Simulation summary

DFT-PBEsol gives hexagonal Na2S (space group P63/mmc) a mean electronic relative permittivity of 4.214.

DFT-PBEsol predicts that AlSb (biaxial ε_∥ = +1%, (111) plane) (remark: doubtful) has a mean electronic relative permittivity of 12.19 and a long-wavelength refractive index (mean over directions) of 3.491. Measurements on unstrained AlSb (cubic, F-43m) find an electronic permittivity of 10.2. Measurements on unstrained AlSb (zincblende, F-43m) find a refractive index of 3.4 (at 785 nm).

DFT (r2SCAN) gives β-GaN a mean electronic relative permittivity of 5.503. Experiment gives it an electronic permittivity of 5.35 (zinc blende, single crystal, 300 K).

DFT-PBEsol predicts that trigonal Be2HgCdS4 (space group P3m1) (+0.75% strain applied along the [0001] axis) (remark: doubtful) has a mean electronic relative permittivity of 6.917.

DFT-PBE gives zinc-blende BeS (space group F-43m) a mean electronic relative permittivity of 5.261, a long-wavelength refractive index (mean over directions) of 2.294 and a birefringence (extraordinary less ordinary index) of 0.000.

DFT-PBEsol predicts that tetragonal AuCsCl3 perovskite (+0.8% strain applied along the [001] axis) (remark: doubtful) has a mean electronic relative permittivity of 12.44 and a long-wavelength refractive index (mean over directions) of 3.528.

DFT-PBE predicts that SnO2 (space group P42/nmc) (remark: doubtful) has a mean electronic relative permittivity of 5.495 and a long-wavelength refractive index (mean over directions) of 2.344. As measured, SnO2 (rutile, P42/mnm) has an electronic permittivity of 4. As measured, SnO2 (tetragonal, P42/mnm) has a refractive index of 1.997 (293 K).

PBE+D3(BJ) predicts that hexagonal Ga2SeS (space group P63mc) (+1% strain applied along the [1-100] axis) (remark: doubtful) has a mean electronic relative permittivity of 7.194 and a long-wavelength refractive index (mean over directions) of 2.682. In experiments on unstrained Ga2SeS (alloy, P63/mmc), the electronic permittivity is 6.21 (single-oscillator fit of optical refractive index).

DFT-PBE gives trigonal Na6S5O (space group P31m) a mean electronic relative permittivity of 3.639 and a long-wavelength refractive index (mean over directions) of 1.908.

AM05 predicts that tetragonal PbHfBa2O6 (space group I4/m) has a mean electronic relative permittivity of 5.173, a long-wavelength refractive index (mean over directions) of 2.274 and a birefringence (extraordinary less ordinary index) of 0.022.

DFT-PBEsol gives rock-salt KBr (space group Fm-3m) a mean electronic relative permittivity of 2.614, a long-wavelength refractive index (mean over directions) of 1.617 and a birefringence (extraordinary less ordinary index) of 0.000. In experiments on it, the electronic permittivity is 2.36 (298 K) and the refractive index is 1.5599 (at 589.3 nm, 293 K).

DFT-PBEsol gives tetragonal AlInScN3 (space group I4mm) (remark: doubtful) a mean electronic relative permittivity of 9.200.

DFT-PBEsol gives 2H-ZnSe (remark: doubtful) a mean electronic relative permittivity of 7.262. When ZnSe (F-43m) is measured, the electronic permittivity is 5.8.

DFT-PBEsol predicts that orthorhombic Zn4S2SeTe (space group Pmm2) (remark: doubtful) has a mean electronic relative permittivity of 7.367 and a long-wavelength refractive index (mean over directions) of 2.714.

DFT-PBEsol gives CsCl-type TlBr a mean electronic relative permittivity of 6.653, a long-wavelength refractive index (mean over directions) of 2.579 and a birefringence (extraordinary less ordinary index) of 0.000. When it is measured, the electronic permittivity is 5.41 (CsCl type) and the refractive index is 2.4 (298 K).

DFT (LDA) predicts that trigonal Ca2AsCl (space group P3m1) has a mean electronic relative permittivity of 5.261.

DFT-PBE gives tetragonal TiSrO3 (space group P4mm) a mean electronic relative permittivity of 6.070, a long-wavelength refractive index (mean over directions) of 2.464 and a birefringence (extraordinary less ordinary index) of -0.030. As measured, TiSrO3 (Pm-3m) has an electronic permittivity of 6.2 (from n squared). As measured, TiSrO3 (cubic perovskite, Pm-3m) has a refractive index of 2.38 (at 633 nm, 298 K). As measured, TiSrO3 (phase not stated) has a size of the birefringence of 0.001 (single crystal, 99% 18O-substituted, ferroelectric, approximate low-temperature maximum, zero field, rotating analyzer).

DFT-PBE gives rock-salt CaS (space group Fm-3m) a mean electronic relative permittivity of 4.989, a long-wavelength refractive index (mean over directions) of 2.234 and a birefringence (extraordinary less ordinary index) of 0.000.

DFT-PBE gives cubic AgBr (space group F-43m) (biaxial ε_∥ = +1.5%, (001) plane) (remark: doubtful) a mean electronic relative permittivity of 4.406 and a long-wavelength refractive index (mean over directions) of 2.099. Experimentally, unstrained AgBr (Fm-3m) has an electronic permittivity of 4.6. Experimentally, unstrained AgBr (bromargyrite, Fm-3m) has a refractive index of 2.252 (at 589 nm).

DFT (LDA) predicts that AlN has a mean electronic relative permittivity of 4.530, a long-wavelength refractive index (mean over directions) of 2.128 and a birefringence (extraordinary less ordinary index) of 0.051. In experiments on AlN (P63mc), the electronic permittivity is 4.6 and the refractive index is 2.15 (at 413.3 nm).

DFT-PBEsol predicts that trigonal Al3As2Sb (space group P3m1) (remark: doubtful) has a mean electronic relative permittivity of 10.69 and a long-wavelength refractive index (mean over directions) of 3.270.

DFT-PBE predicts that orthorhombic ZnCdMgO3 (space group Imm2) (-1.5% strain applied along the [100] axis) (remark: doubtful) has a mean electronic relative permittivity of 5.082 and a long-wavelength refractive index (mean over directions) of 2.254.

DFT-PBEsol gives tetragonal TiPbO3 (space group P4mm) (biaxial ε_∥ = +3.6%, (100) plane) a mean electronic relative permittivity of 6.782 and a long-wavelength refractive index (mean over directions) of 2.604. As measured, unstrained TiPbO3 (P4mm) has an electronic permittivity of 7 (300 K). As measured, unstrained TiPbO3 (tetragonal, P4mm) has a refractive index of 2.75 (at 589 nm).

DFT-PBEsol predicts that B1 PbTe (under an applied pressure of 1.5 GPa) (remark: doubtful) has a mean electronic relative permittivity of 32.23 and a long-wavelength refractive index (mean over directions) of 5.677. As measured, PbTe (Fm-3m) at ambient pressure has a refractive index of 5.66 (at 10000 nm, 300 K). As measured, PbTe (cubic, Fm-3m) at ambient pressure has an electronic permittivity of 33.

DFT-PBEsol predicts that trigonal ZnCdS2 (space group P3m1) (biaxial ε_∥ = -0.5%, (0001) plane) (remark: doubtful) has a mean electronic relative permittivity of 6.256 and a long-wavelength refractive index (mean over directions) of 2.501.